According to DFT (PBEsol), Sn4Ge9Pb3 [P3m1, trigonal] has an energy of formation of 0.2 eV per atom.
According to hybrid DFT (HSE06), AlIn2AsSb2 [P3m1, trigonal] (+3% biaxial strain parallel to (0001), zero out-of-plane strain) (remark: doubtful: the gap is so narrow that the bands may be crossed or inverted) has a calculated band gap of 0.1 eV.
At the PW91 level, Hf3TiO8 [C222] (remark: doubtful) shows a hole mass (harmonic mean over directions) of 2.838 m_e.
Measurements on FeS (phase not stated) find a bulk modulus of 73 GPa. According to rVV10, tetragonal FeS has a bulk modulus of 53 GPa.
According to WC, a nanosheet of SnTiS4 (-1.2% equibiaxial in-plane strain) has a density of states within about 0.2 eV of the Fermi level of 0.154 states/eV per atom, an energy relative to the unstrained cell of 3.595 meV/atom and a mean in-plane stress, positive in tension of -1.098 N/m.
At the DFT (r2SCAN) level, GaBP2 [P-4m2, tetragonal] shows a transverse speed of sound in a polycrystal of 4.784 km/s and an elastic Debye temperature of 627.0 K.
At the SevenNet-l3i5 (machine-learned potential) level, ordered EuS0.5Te0.5 [P4/mmm, tetragonal] shows a bulk modulus of 37 GPa.
According to LAK, InPt2YP [P4/nmm, tetragonal] has a density of states within about 0.2 eV of the Fermi level of 0.593 states/eV per atom.
According to DFT (PBEsol), ordered Hf0.25Zr0.75O2 [Amm2, orthorhombic] (+1.5% (001) biaxial strain) has an energy relative to the unstrained cell of 8.294 meV/atom and a mean in-plane stress, positive in tension of 8.283 GPa.
At the DFT (PBE) level, CoPtFe [P3m1, trigonal] shows a Drude plasma energy (along c) of 5.039 eV, a resistivity times mean free path, ρλ (mean over directions) of 7.317 10⁻¹⁶ Ω m², a resistivity times mean free path, ρλ (in the basal plane) of 6.114 10⁻¹⁶ Ω m² and a resistivity times mean free path, ρλ (along c) of 12.07 10⁻¹⁶ Ω m².
When MnSi (P213) is measured, the volume is 11.82 Å³/atom (diffraction). According to DFT (PBE), B20 MnSi has a volume of 12 Å³ per atom.
According to DFT (PBEsol), KInCu2O4 [Amm2] has a volume of 13 Å³ per atom.